DFT results

compound, symmetry, experiment, functional, result
CsTlO2, "R-3m, no. 166", -, r2SCAN meta-GGA, effective electron mass m_n* in the direction of lowest mass 0.33 m0; electron effective mass in the heaviest direction 0.36 m0; electron density-of-states effective mass 0.33 m0; vertical energy gap from the conduction band edge to the next band up 3.49 eV; smallest vertical gap to the next band up among states near the conduction band edge 3.41 eV; hole effective mass in the lightest direction 2.00 m0
Zn3BeSe4, P-43m, -, r²SCAN+rVV10, crystal density 5.15 g cm⁻³; formation energy with respect to competing phases 16 meV per atom; cohesive energy E_c 3.31 eV atom⁻¹
YOI, "C2/m, no. 12", -, HSE06 hybrid DFT, computed energy band gap 4.08 eV
trigonal K2GeF6, -, volume 14.13 Å³/atom (diffraction), r²SCAN+rVV10, cell volume per atom 13.5 A^3/atom